{"compound": "Sn2ZnO3", "space_group": "P21/m", "method": "r2SCAN+D3(BJ)", "bulk modulus [GPa]": 36}
{"compound": "BaSr", "space_group": "Pm-3m", "method": "PBE+D4", "density of states within about 0.4 eV of the Fermi energy [states/eV per atom]": 1.428, "Hill-averaged shear modulus GH [GPa]": 4.09, "Young's modulus (Voigt–Reuss–Hill average) [GPa]": 10.72, "mixing energy relative to Sr and Ba in the Im-3m structure [meV per atom]": -3.559, "isotropic Poisson ratio (VRH)": 0.310}
{"compound": "(001) CrB-type NiB surface", "system": "5.9 Å film", "method": "DFT-PBEsol", "vacuum work function [eV]": 5.3}
{"compound": "ZrNbC2", "space_group": "R-3m", "method": "rSCAN", "density of states within about 0.4 eV of the Fermi energy [states/eV per atom]": 0.290}
{"compound": "(11-20) CsRbSnF6 surface", "space_group": "P3m1", "system": "6.2 Å film", "method": "DFT-HSE06", "calculated band gap [eV]": 7.5}
{"compound": "K2Te", "space_group": "Fm-3m", "method": "DFT-PBE", "volume per atom [Å³ per atom]": 46, "experiment": "volume = 46.50 Å³/atom (diffraction)"}
{"compound": "Pb6SeS5", "space_group": "C2/m", "system": "bismuth dopant on a lead site (site 1 of 2), 5.56% Bi", "method": "vdW-DF", "calculated maximum bandgap in the neighbourhood of the Fermi energy [eV]": 0.797, "calculated HOMO-LUMO gap [eV]": 0.000}
{"compound": "SiSe2", "space_group": "I-42d", "method": "DFT-r2SCAN", "calculated band gap [eV]": 2.7, "experiment": "SiSe2 (phase not stated): band gap = 2.4 eV"}
{"compound": "(100) FeB-type TiSi surface", "space_group": "Pnma", "system": "6.5 Å film", "method": "DFT-PBEsol", "remark": "doubtful", "density of states within about 0.2 eV of the Fermi energy [states/eV per atom]": 0.571}
{"compound": "monoclinic CoGe", "method": "DFT-PBEsol", "shortest interatomic distance [Å]": 2.353}
{"compound": "HfNbCN", "space_group": "R3m", "system": "(11-20) surface, 6.4 Å film", "method": "PET-OMAD-S (machine-learned potential)", "surface energy per unit area [J m-2]": 3.1}
{"compound": "(001) bcc Fe surface", "space_group": "Im-3m", "system": "14.2 Å film", "method": "MEAM (force field)", "surface energy per unit area [J m-2]": 2.5, "experiment": "Fe (Im-3m): mean surface energy = 2.1 J/m² (generally measured just below the melting point)"}
{"compound": "NbWS3Te", "space_group": "Pmm2", "method": "PBE+D3(BJ)", "volume per atom [Å³ per atom]": 20}
{"compound": "vacancy-ordered double perovskite Rb2TeBr6", "system": "neutral vacant bromine site, 36-atom cell, from the pure elements", "method": "PBE+D3(BJ)", "remark": "doubtful: it includes the strain energy of another functional's geometry", "formation energy E_f [eV]": 2.0}
{"compound": "cubic CdSe", "space_group": "F-43m", "method": "DFT-r2SCAN", "lattice constant a [Å]": 6.143, "experiment": "a = 6.052 Å (cubic)"}
{"compound": "VIr3", "space_group": "Pm-3m", "method": "DFT-PBE", "remark": "doubtful: it includes the strain energy of another functional's geometry", "ΔEf [eV atom⁻¹]": -0.5}